DFT-PBEsol gives hcp germanium (#194) a lowest optical-branch frequency at the BZ center (negative for an imaginary mode) of 18.35 cm-1. DFT (LDA) gives Al2Ta (#191) an average DOS within approximately ±0.2 eV of the Fermi level of 0.611 states/eV per atom and an average Fermi velocity of 4.256 10⁵ m/s. PET-OMat-S (machine-learned potential) predicts that Hf2NbO8Zr (#115) ((001) plane strained biaxially by -1.2%) has an E_strained − E_unstrained of 5.526 meV atom⁻¹ and an average in-plane normal stress (+ tensile, − compressive) of -6.680 GPa. DFT-PBE predicts that LuSiGeNbO8 (I-4m2) (at 8 GPa) has a calculated band gap of 3.0 eV. PET-OMat-S (machine-learned potential) gives CoCuTi2 (#123) ((100) plane strained biaxially by -0.5%) an atomic volume of 14 Å³/atom. MACE-MPA-0 (machine-learned potential) gives ordered Zr0.25Ti0.75S2 (#21) ((001) plane strained biaxially by -1%) an atomic volume of 21 Å³/atom. DFT (LDA) predicts that ZrTiSe2Te2 (P2/m) (-1.6% biaxial strain in the (001) plane) has an atomic volume of 24 Å³/atom. DFT-PBEsol gives an atomically thin sheet of Cl4PbSn (uniaxially strained by +2% along a shortest lattice vector) an electron affinity of 4.4 eV. PBE+D3(BJ) gives gold(I) iodide (#138) ((001) plane strained biaxially by +1.5%) a relative change in the (001) interplanar spacing of -1.567 %. DFT-r2SCAN predicts that CCoMnS (#31) has an average DOS within approximately ±0.2 eV of the Fermi level of 0.521 states/eV per atom. DFT-PBE gives Cu3Ni3Sn2 (#6) an average DOS within approximately ±0.2 eV of the Fermi level of 0.493 states/eV per atom. PBE+D3(BJ) predicts that arsenic selenide (#12) (-1% axial strain in the [001] direction) has an atomic volume of 23 Å³/atom. As measured, unstrained As2Se3 (C2/m) has a volume of 23.13 Å³/atom (diffraction). DFT (LDA) predicts that beta-chromium(III) phosphate (remark: not the ground state) has a magnetic moment per atom of 0.5 Bohr magnetons per atom. DFT-r2SCAN predicts that Mg2O3Zn (#164) (under uniaxial strain of -1.5% in the [0001] direction, other dimensions fixed) has a calculated band gap of 4.0 eV. BLYP gives γ-copper(I) bromide (#216) (under uniaxial strain of +1.6% in the [110] direction, other dimensions fixed) (remark: without LO-TO splitting) a highest Γ-point phonon frequency of 101 cm-1. When unstrained CuBr (F-43m) is measured, the highest zone-centre phonon is 138 cm⁻¹ (single crystal, 80 K, Raman). DFT-PBEsol gives ordered AlAs0.4Sb0.6 (#119) (remark: doubtful) a static dielectric constant κ of 13. DFT-PBEsol gives BiO6Pb2Ta (#38) ((001) plane strained biaxially by -0.75%) a unit-cell edge length a of 8.006 Å, a cell length b of 6.279 Å, a c-axis length of 6.612 Å, a density of 8.995 g/cc, a mean nearest-neighbour distance of 2.065 Å and a shortest center-to-vertex distance in the Ta coordination polyhedron of 1.848 Å. DFT-PBEsol predicts that CoNiO2 (#10) ((001) plane strained biaxially by +2.4%) has a magnetic moment per atom of 0.0 Bohr magnetons per atom. DFT (LDA) gives ordered Mg0.5Zn0.5O (#123) ((001) biaxial strain, ε∥ = +1.5%, ε⊥ = 0) an E_strained − E_unstrained of 5.257 meV atom⁻¹ and an average in-plane normal stress (+ tensile, − compressive) of 5.704 GPa. DFT (LDA) gives CuGe3Te4 (#65) (+0.8% axial strain in the [001] direction) an atomic volume of 24 Å³/atom. PET-OMat-S (machine-learned potential) gives CoGePtSi (#4) a formation energy of -0.3 eV atom⁻¹. DFT (LDA) predicts that molybdenum monocarbide (#186) has an average DOS within approximately ±0.2 eV of the Fermi level of 0.417 states/eV per atom and a relative energy E_rel (reference: P3m1 structure) of -55.68 meV atom⁻¹. DFT-PBE predicts that C4Ta5Ti3 (#156) ((0001) plane strained biaxially by -2%) has an atomic volume of 13 Å³/atom. RPBE+U predicts that Zn2TiSnO6 (C2/m) has an atomic volume of 13 Å³/atom.